Calculated properties

Nb15MoO40F (C2) by DFT (r2SCAN) => calculated minimum direct band gap 2.51 eV
strontium nickel molybdate (Sr2NiMoO6) (P2_1/c, no. 14) by hybrid DFT (HSE06) => calculated minimum direct band gap 3.51 eV
YLiCs2At6 (Fm-3m, no. 225) by hybrid DFT (HSE06) => calculated minimum direct band gap 3.50 eV, calculated band gap including spin-orbit coupling 2.86 eV, calculated direct band gap with SOC 2.86 eV
MoSeS (P-3m1) by hybrid DFT (HSE06) => calculated minimum direct band gap 1.96 eV, calculated band gap including spin-orbit coupling 1.25 eV [lab value: MoSeS (P3m1): optical gap 1.78 eV (film, 1 layer, 0 K, photoluminescence of the neutral exciton)]